Computed values

| crystal | symmetry | case | method | remark | result | expt. |
|---|---|---|---|---|---|---|
| PtCuAl4 | P4/mmm | - | DFT (PBEsol) | - | density of states within about 0.2 eV of the Fermi level 0.343 states/eV per atom; shear modulus (Hill average) 45.31 GPa; Young's modulus (Hill average) 120.5 GPa; elastic constant C11 178.2 GPa; elastic constant C12 78.49 GPa; elastic constant C13 93.55 GPa | - |
| Pb2SSe | P4mm | Sn_Pb (next to 2 S and 4 Se), substitution level 1/16 | hybrid DFT (HSE06) | - | calculated widest gap near the Fermi level 0.317 eV; calculated gap between filled and empty levels 0.317 eV | undoped PbS0.5Se0.5 (alloy, Fm-3m): band gap 0.33 eV (300 K) |
| NaFeAs | P4/nmm | Cd substituting for Na, 1 in 8 | TPSS | - | density of states within about 0.4 eV of the Fermi level 0.620 states/eV per atom; net spin moment of the cell 0.000 μB; largest spin moment on one atom 2.013 μB | - |
| In3PAsSb(100) surface | Imm2 | 8.6 Å slab | DFT (r2SCAN) | doubtful: it includes the strain energy of another functional's geometry | surface energy 0.5 J/m² | - |
| K2PtH4(100) surface | I4/mmm | 14.2 Å slab | HSE06@PBE | - | electron affinity 2.2 eV | - |
| willemite-II trisilicon tetranitride | - | - | DFT (PBE) | - | lattice constant a 6.488 Å | - |
| FeF2 | P42/mnm | (001) surface, 4.2 Å film | DFT (PBEsol) | not the ground state | density of states within about 0.2 eV of the Fermi level 0.500 states/eV per atom; spin polarisation near the Fermi level -100 %; largest spin moment on one atom 3.434 μB | - |
| BeCdSSe(11-20) surface | R3m | 5.8 Å slab | DFT (PBE) | - | ionization potential 6.0 eV | - |
| CdZn4S4Te | R3m | - | PBE+D3(BJ) | doubtful: it includes the strain energy of another functional's geometry | energy of formation -0.6 eV per atom | - |
| TaNbW2Si8 | Cmm2 | - | DFT (PBE) | - | density of states within about 0.4 eV of the Fermi level 0.247 states/eV per atom | - |
| SnSi5Ge6 | Pm | neutral Ge-on-Si antisite (site 4 of 5), 24-atom cell | DFT (PBEsol) | - | calculated gap between filled and empty levels 0.113 eV | - |
| chalcopyrite CGSe(110) surface | - | 5.9 Å slab | DFT (PBEsol) | - | electron affinity 4.7 eV | CuGaSe2 (I-42d): electron affinity 4 eV |